According to LDA, GePt₂SiTi₂ (P2₁/m) (at 8 GPa) (remark: doubtful: the average over energy may be far from the value at the Fermi level itself, and can even change the other way) has an electronic DOS in a window of about ±0.4 eV centered on the Fermi energy of 0.440 states/eV per atom.
At the LAK level, CoNiSi₄ (Pmmn) (+1.5% biaxial strain in the (100) plane) shows an electronic DOS in a window of about ±0.4 eV centered on the Fermi energy of 0.183 states/eV per atom.
At the HSE06+D3(BJ) level, TiAs4 (Cmmm) shows an E_f of -0.25 eV atom⁻¹.
At the PBEsol level, Co₂NiPtTi₂W₂ (Cmmm) (+0.5% biaxial strain in the (001) plane) shows an electronic DOS in a window of about ±0.2 eV centered on the Fermi energy of 0.933 states/eV per atom, a strain energy of 0.508 meV/atom and a ⟨σ∥⟩ (tension positive) of 1.329 GPa.
According to PBEsol, HfIn₂Rh₄Si (P4/mmm) (-2% biaxial strain in the (001) plane) (remark: doubtful) has a strain energy of 7.849 meV/atom.
According to SevenNet-l3i5 (machine-learned potential), Pt5NiGe3 (Amm2) (at 9 GPa) has an average volume per atom of 14.6 Å3/atom.
At the r²SCAN level, TiTaCo2Al4 (Pmm2) (+0.75% biaxial strain in the (010) plane) shows a maximum first-shell bond length around aluminum of 3.012 angstrom and a lattice strain Δd/d0 of the (010) planes of -0.559 %.
According to LDA+U, BaO₉Sr₂Ti₃ (P4/mmm) (+3% biaxial strain in the (100) plane) has a theoretical direct band gap of 2.353 eV.
According to r²SCAN, CoGe₂Ir₃ (P6̄m2) (at 4 GPa) has a ΔV/V0 of -1.473 %.
According to r²SCANh, GeMgSe₃Zn (P3m1) (at 1.5 GPa) has a theoretical direct band gap of 1.791 eV.
At the PBEsol level, CdSeTe₄Zn₄ (Cm) (remark: doubtful: it relaxed to a cell whose proportions differ from the given one's by over 8%) shows a conduction-band effective mass of 0.08 mₑ.
At the r²SCAN level, AlNb3 (Immm) (on the lattice of AlW3) shows a mean nearest-neighbor separation of 2.675 angstrom and an avg. 1NN shell distance (Nb site) of 2.861 angstrom.
At the PBEsol level, B₂Ce₂NiRh₅ (I4/mmm) shows a DOS spin polarization near EF of 72.93 % and a largest on-site spin moment of 0.407 μ_B.
At the r²SCAN+D3(BJ) level, C₄H₁₂Br₄CuN₂ (C2/c) (at 6 GPa) (remark: without LO-TO splitting) shows a highest optical phonon frequency at Γ of 3265 1/cm.
At the PBEsol level, Ta₅W₃ (P4/mmm) (-2.4% uniaxial strain along [001]) shows an electronic DOS in a window of about ±0.2 eV centered on the Fermi energy of 0.845 states/eV per atom, a strain energy of 6.733 meV/atom and an axial stress under uniaxial loading (tensile positive) of -5.475 GPa.
At the MS0 level, Al4InGaN2 (P-6m2) shows an E_f of -0.39 eV atom⁻¹.
At the PBEsol level, Na₂Nb₂Se₃Te (P3m1) (remark: doubtful) shows a ⟨ε∞⟩ of 12.90 and a zero-frequency electronic refractive index (directional average) of 3.591.
According to HSE06+D3(BJ), S₅Se₃Ti₂V₂ (Pm) (on the lattice of V2Sn2S5Se3) has a theoretical E_gap of 0.00 eV.
At the PBEsol level, Bi₂Ge₂O₇ (Fd3̄m) (-1.2% uniaxial strain along [001]) shows a reciprocal of the direction-averaged inverse hole effective mass of 2.447 mₑ, a strain energy of 1.351 meV/atom and an axial stress under uniaxial loading (tensile positive) of -2.751 GPa.
According to HSE06, I₂KTl (R3̄m) (at 2 GPa) has a conduction-band effective mass of 0.38 mₑ.
According to GLLB-SC, AuGeInS₂Se₂ (C2) (+0.8% uniaxial strain along [100]) (remark: doubtful) has a reciprocal of the direction-averaged inverse hole effective mass of 0.407 mₑ.
Experiment gives InSb (F-43m) a formation enthalpy of -30.5 kJ/mol. According to PBEsol, InSb (Cmcm) has an E_f of -0.02 eV atom⁻¹.
According to r²SCAN, Au₄Ca₂GaZn₃ (P4̄m2) (-4.5% uniaxial strain along [110], other dimensions held) has a strain energy of 14.54 meV/atom and an axial stress under uniaxial loading (tensile positive) of -5.307 GPa.
According to LDA, NaBiTi2O6 (R3) (remark: doubtful) has a conduction-band effective mass of 0.83 mₑ.